Computed values

Crystal	Space group	Case	experiment	Theory	Remark	Result
Pb2Ti4O9F2	C2/m, no. 12	-	a = 14.63, b = 3.83 Å (powder, synchrotron X-ray Rietveld refinement, on the paper's own axes)	r2SCAN meta-GGA	-	a-axis lattice constant 14.77 Å; lattice parameter b 3.825 Å; length of lattice vector c 10.27 Å; ρ_calc 6.168 g/cc; mean NN distance 1.990 Å; lattice angle β of the conventional cell 133.0 deg
titanium vanadium platinum telluride TiVPtTe6	Cm, no. 8	-	-	MS-B86bl	doubtful: it includes the strain energy of another functional's geometry	formation enthalpy -0.5 eV per atom
urea (CH4N2O)	P-42_1m, no. 113	-	-	AFQMC	-	cohesive energy 4.202 eV per atom
WSeTe	-	two-dimensional structure	-	WC	-	average in-plane Young's modulus of the sheet 108.4 N/m
Co2PtPd	P4/mmm	spins ferromagnetic	-	DFT (PBEsol)	-	magnetization M 1.1 μB per atom
Na6Si2O7	C2/m, no. 12	-	-	MACE-MPA-0 (machine-learned potential)	-	average volume per atom 15 Å³/atom
TiCo5 intermetallic	F-43m, no. 216	-	-	optB86b-vdW	doubtful	DOS near EF (about ±0.2 eV) 1.300 states/eV per atom; near-EF spin polarization -67.64 %; maximum spin magnetic moment on a single atom 1.650 Bohr magnetons
lead zirconium titanium oxide Pb3ZrTi2O9	P4/mmm, no. 123	under 3 GPa	-	r2SCAN meta-GGA	-	average volume per atom 13 Å³/atom
ordered Cs0.5Rb0.5LiTe	P4mm, no. 99	-	-	HSE06 hybrid DFT	-	computed min. direct gap 3.071 eV
In2Pb3S3Te3	R3m, no. 160	-	-	r²SCAN+rVV10	-	formation enthalpy -0.5 eV per atom
In4N3P	Cm, no. 8	-	-	HSE06 hybrid DFT	-	computed min. direct gap 0.212 eV
ScSiSe3	R-3, no. 148	(0001) plane strained biaxially by +4.5%	-	rev-vdW-DF2	-	E_strained − E_unstrained 32.49 meV atom⁻¹; average of the two in-plane principal stresses (tension taken as positive) 4.596 GPa
FePt3Pd8 intermetallic	P2/m, no. 10	using the FePt3Ni8 cell parameters	-	DFT (PBEsol)	-	mean NN distance 2.518 Å; mean Pd-site bond distance (CN = 12) 2.553 Å
CoSn4	P4/nbm	+0.5% biaxial strain in the (001) plane	-	HISS	-	computed VBM–CBM gap 0.0 eV
B11 TiAg	P4/nmm	+1.6% uniaxial strain along [110]	-	rev-vdW-DF2	-	computed VBM–CBM gap 0.0 eV
LiCuGa2Se2S2	C2	-	-	HSE06 hybrid DFT	-	formation enthalpy -0.9 eV per atom
aluminum gallium arsenide AlGa6As7	R3m, no. 160	-	-	r2SCAN meta-GGA	-	average volume per atom 23 Å³/atom
HgSnSeTe	Amm2	on the lattice of PbSnSeTe	-	LDA (VWN)	-	DOS near EF (about ±0.2 eV) 0.541 states/eV per atom; mean Fermi velocity ⟨vF⟩ 4.771 10⁵ m/s
Y3PdNiCuIn3	P-6, no. 174	-	-	DFT (PBEsol)	-	average volume per atom 20 Å³/atom
palladium indium fluoride PdIn2F5	P4/mmm, no. 123	(001) plane strained biaxially by +1%	-	LAK	-	computed VBM–CBM gap 0.0 eV
AsTe	Fm-3m	+1.2% shear strain between [001] and [110]	-	HSE06 hybrid DFT	-	computed VBM–CBM gap 0.0 eV
Ge5C3	P-4m2, no. 115	-	-	GFN1-xTB (tight binding)	-	DOS near EF (about ±0.2 eV) 0.339 states/eV per atom
C12H4F4I2O2	P-1, no. 2	-	-	HSE06+D3(BJ)	-	computed VBM–CBM gap 2.0 eV
Cs2MnF2Cl4	I4/mmm, no. 139	-	-	HSE06 hybrid DFT	-	maximum spin magnetic moment on a single atom 3.107 Bohr magnetons